HSE06 run on ordered Mg1.5Zn0.5SiO4 (space group Cm, #8) finished: volume = 9 Å³ per atom
PET-MAD-S 1.6+D3(BJ) (machine-learned potential) run on ordered Na2Se0.75S0.25 (space group Pm-3m, #221) finished: volume = 24 Å³ per atom
r2SCAN run on akimotoite (magnesium metasilicate) (space group R-3, #148), +1.5% uniaxial deformation along [1-100] (remark: without LO-TO splitting) finished: ω_max(Γ) = 797 cm⁻¹ [measured: unstrained MgSiO3 (R-3): highest zone-centre phonon = 802 cm⁻¹ (powder, 293 K, Raman spectroscopy)]
PBEsol run on NbRuP (space group F-43m, #216) finished: bulk modulus = 218 GPa
PBEsol run on MgCa3O4 (space group Cmmm) finished: softest optical mode frequency at q = 0 (negative if unstable) = 141.5 cm⁻¹, average lattice thermal conductivity at 300 K = 8.508 W/(m·K), mean κ_lat of the monoisotopic crystal at T = 300 K = 8.598 W/(m·K)
SevenNet-l3i5 (machine-learned potential) run on YInSe2 (space group R-3m, #166) finished: bulk modulus = 29 GPa
r2SCAN run on ordered CsAgZn0.5Hg0.5Se2 (space group C222, #21) finished: CBM effective mass = 0.19 m_0
r2SCAN run on Y3InO (space group Pm-3m), on the lattice of Y3AlO finished: electrical resistivity at 300 K = 27 micro-ohm cm
LDA run on chalcopyrite BeGeN2, under biaxial strain of +0.8% in the (001) plane finished: volume = 9 Å³ per atom
r2SCAN+D3(BJ) run on PrHI2 (space group P63/mmc) finished: net magnetization = 0.5 Bohr magnetons per atom
PBEsol run on Sr2CdSb2 (space group Cmc21), +1% uniaxial strain along [001], other dimensions held (remark: without LO-TO splitting) finished: ω_max(Γ) = 151 cm⁻¹
r2SCAN run on SrH2CaO2BrCl (space group Cm), on the lattice of SrH2PbO2BrCl (remark: without LO-TO splitting) finished: ω_max(Γ) = 3806 cm⁻¹